DFT results

Zr3Pt2NiGa3 (space group P-62m) / r²SCAN-L / DOS within ~0.2 eV of E_F: 0.258 states/eV per atom
BaCaMgTe3 (space group Cmcm) / DFT-PBEsol / lowest zone-centre optic mode frequency (negative when imaginary): 24.67 cm^-1 / ε_∞ (isotropic average): 6.883 / polarization-averaged long-wavelength refractive index: 2.623
ScTi2PdN (space group I4/mcm) / DFT (r2SCAN) (remark: doubtful) / electrical resistivity at 300 K: 64.1 μΩ·cm
Cd4MgSeTe4 (space group I-4m2) / DFT-PBEsol / bulk elastic modulus: 42 GPa
AuCu2VSe4 (space group P-42m) / hybrid DFT (HSE06) / theoretical smallest valence-to-conduction band gap at the same k-point: 1.759 eV
cubic CaSiO3 perovskite, (110) in-plane biaxial strain of +1.5% / DFT (LDA) / volume per atom: 9.1 Å3/atom; vs lab value: unstrained CaSiO3 (P-1): volume = 13.23 Å³/atom (diffraction)
KRbZrClI3Br2 (space group P1) / PET-OMat-S (machine-learned potential) / bulk elastic modulus: 4 GPa
AuNiIn (space group F-43m) / DFT (r2SCAN) / formation energy from the elements: 0.10 eV per atom
AlNO4 (space group P2_1) / hybrid DFT (HSE06) / lowest zone-centre optic mode frequency (negative when imaginary): 70.87 cm^-1
AuAsS2 (space group Pm) / r²SCAN+D4 / volume per atom: 23.7 Å3/atom
C2BrNO (space group P-1), under an applied pressure of 3 GPa / DFT (LDA) / volume per atom: 14.3 Å3/atom
HfZr2S2Se2Te2 (space group Cm), (001) in-plane biaxial strain of -1.2% / HSE06+D3(BJ) / theoretical bandgap: 0.00 eV
InAlSb2 (space group P3m1) / HSE12s / theoretical smallest valence-to-conduction band gap at the same k-point: 1.057 eV
BaPbO3 (space group R-3) / DFT (r2SCAN) / ε_s: 14.5
Li3Sb (space group Fm-3m) / DFT-PBEsol / volume per atom: 17.1 Å3/atom; vs lab value: volume = 17.64 Å³/atom (diffraction)
CaWO4 (space group I41/a), +1.12% shear strain between [110] and [001] / hybrid DFT (HSE06) / average distance from each atom to its closest neighbor: 1.890 Å / shortest W–neighbor distance in the first coordination shell: 1.779 Å / distance from tungsten to the furthest atom in its first coordination sphere: 1.781 Å
LuLi2GaS4 (space group I-4) / hybrid DFT (HSE06) / volume per atom: 22.4 Å3/atom
Li2CdSiSeS2Te (space group P1) / DFT (r2SCAN) / formation energy from the elements: -0.96 eV per atom
Ge3Si (space group P3m1), +2% biaxial strain in the (0001) plane / GFN1-xTB (tight binding) / strain energy: 8.697 meV per atom / direction-averaged in-plane stress σ_ip (positive for tension): 2.815 GPa
MgCdS2 (space group P3m1) / DFT-PBEsol / total energy with respect to the P-4m2 structure: -1.32 meV per atom
LaGaSe2 (space group P2_1), under an applied pressure of 1 GPa / hybrid DFT (HSE06) / volume per atom: 24.6 Å3/atom
TiAg3 (space group P63/mmc), -2% biaxial strain in the (0001) plane / DFT-PBEsol (remark: without LO-TO splitting) / maximum zone-center phonon frequency (no LO-TO splitting): 209 cm^-1
BaPbTe2 (space group R-3m) / rMS-RPBEl / formation energy from the elements: -1.10 eV per atom
rock-salt InSe (space group Fm-3m), +2.25% biaxial strain in the (001) plane, other dimensions held / PBEsol+SOC / lowest zone-centre optic mode frequency (negative when imaginary): 71.58 cm^-1